Calculations on epsilon-iron monosilicide(0 0 1) surface (11.2 Å film) with SCAN (remark: doubtful) yield a work function of 4.64 eV.
Calculations on Cs2NaAlCl6 (space group Fm-3m) with PBEsol yield a lattice constant a of 10.20 Å.
With r2SCAN, we obtain for In on the Ge site (InGe) in Ge2SiN4 (space group I-42d, no. 122) (1 in 8) a net spin moment of the cell of 0.999 μB and a largest spin moment on one atom of 0.146 μB.
With CHGNet 0.3.0 (machine-learned potential), we obtain for PdNiSi (space group P-62m, no. 189) (remark: doubtful: it relaxed to a cell whose proportions differ from the given one's by over 8%) a volume of 12.8 Å³/atom.
With r2SCAN, we obtain for Ni2PtPd3Si3 (space group Amm2) a density of states within about 0.4 eV of the Fermi level of 0.236 states/eV per atom and an energy of mixing from PtPdSi and NiPdSi in the Amm2 structure of 24.80 meV/atom.
With AM05, we obtain for a substitutional Mo dopant (MoTi) in hexagonal close-packed titanium (1 in 36) a density of states within about 0.4 eV of the Fermi level of 1.318 states/eV per atom.
Calculations on a sheet of WMoO6 (space group Pmc21) (3 layers) with RPBE (remark: doubtful) yield an ionization energy of 8.64 eV.
Calculations on Ca2F3Cl (space group R3m, no. 160) with PET-MAD-S 1.6 (machine-learned potential) yield a volume of 16.8 Å³/atom.
With r2SCAN, we obtain for AlZr(11-20) surface (space group P-6m2, no. 187) (6.1 Å film) a density of states within about 0.2 eV of the Fermi level of 0.565 states/eV per atom.
Calculations on Ta on the Zr site (TaZr) in Ba2ZrTiO6 (space group Fm-3m, no. 225) (1 in 4) with r2SCAN yield a lattice constant a of 8.176 Å, a mean distance from the doped site to its 6 nearest neighbours of 2.017 Å and a change in volume per atom of -0.721 %.
Experimentally, ZrS (P4/nmm) has a volume of 19.88 Å³/atom (diffraction). Calculations on WC-type zirconium monosulfide (space group P-6m2, no. 187) with PBE yield a volume of 17.9 Å³/atom.
Experiment gives bulk InGaZnO4 (R-3m) a band gap of 3.5 eV (single crystal). Calculations on IGZO(11-20) surface (space group R3m, no. 160) (8.2 Å film) with HSE06+D3(BJ) yield a computed smallest direct gap of 3.193 eV.
With r2SCAN, we obtain for a nanosheet of TiPBr (remark: doubtful) an electron affinity of 4.19 eV.
Calculations on InGaNSb (space group R3m, no. 160) with PBEsol yield a density of states within about 0.2 eV of the Fermi level of 0.241 states/eV per atom.
Calculations on Sb4Se3Te3 (space group Pm, no. 6) with MACE-MPA-0+D3(BJ) (machine-learned potential) yield a shear modulus (Hill average) of 17.14 GPa, a Young's modulus (Hill average) of 44.50 GPa and a Poisson's ratio (Hill average) of 0.298.
With PBEsol, we obtain for CoNiCu2(1 1 0) surface (space group Pmmm, no. 47) (6.1 Å film) a surface energy of 1.92 J/m2.
With PBEsol, we obtain for neutral antisite Al on the Se sublattice (AlSe) in chalcopyrite copper aluminum diselenide (32-atom cell) a mean outward shift of the defect site's first shell of neighbours of 0.095 Å and a largest shift of a host atom of 0.308 Å.
Calculations on a nanosheet of In3GaSe3S (space group Pm, no. 6) (1 layer) with PBE0@PBE yield a computed smallest direct gap of 3.221 eV.
With LDA, we obtain for BiSbSeTe2 (space group P1, no. 1) a computed widest gap near the Fermi level of 0.213 eV and a computed gap between filled and empty levels of 0.213 eV.
Calculations on GeSb2Se2Te2 (space group R3m, no. 160) with HSE06 yield a computed band gap of 0.38 eV.
With PBE, we obtain for YAlSi(1 1 0) surface (space group Cmcm, no. 63) (14.9 Å film) a surface energy of 1.40 J/m2.
Calculations on a sheet of In2ClBr (space group Amm2) (2 layers) with HSE06@PBE (remark: doubtful) yield an electron affinity of 2.85 eV.
With PBE, we obtain for a neutral vacant Mo site (VMo) (site 1 of 3) in TaWMo3P5 (space group P3m1, no. 156) (30-atom cell, from the pure elements) (remark: doubtful: it includes the strain energy of another functional's geometry) a defect formation energy of 1.88 eV.
With WC, we obtain for Hf substituting for Sc in rock-salt ScN (space group Fm-3m) (1 in 16) a density of states within about 0.4 eV of the Fermi level of 0.069 states/eV per atom.